formula  symmetry  case  method  remark  result  measured
ordered Sr0.5Ba0.5RuO3  P4/mmm  -0.5% biaxial strain in the (001) plane  DFT-PBEsol  doubtful  energy relative to the unstrained structure 0.940 meV atom⁻¹  -
tin lead selenide (SnPbSe2)  R-3m  -  DFT-PBEsol  -  softest optical mode frequency at q = 0 (negative if unstable) 44.10 cm^-1  -
MnFe  P4/mmm  -1.5% biaxial strain in the (100) plane  DFT-PBEsol  doubtful  V/N 9.9 Å^3/atom  -
ordered Hf0.5Zr0.5O2  P2_1/m  -  DFT-PBE  -  electron effective mass m* 0.83 m_e  -
intermetallic FeIrNi2  Pmm2  -  DFT-PBE  -  magnetization M 1.05 μB/atom  -
strontium aluminum zirconium oxide (SrAl2ZrO6)  R32  at 16 GPa  revTPSS  -  electron effective mass m* 1.36 m_e  -
h-BN  P6_3/mmc  -  DFT (LDA)  -  calculated direct gap E_g,dir 3.365 eV  BN (hexagonal (layered), P63/mmc): smallest direct gap = 6.42 eV (film, 300 K, photocurrent excitation spectroscopy)
NaCl-type TlI  -  -  r2SCAN+rVV10  -  bulk modulus 18 GPa  TlI (Cmcm): bulk modulus = 17.1 GPa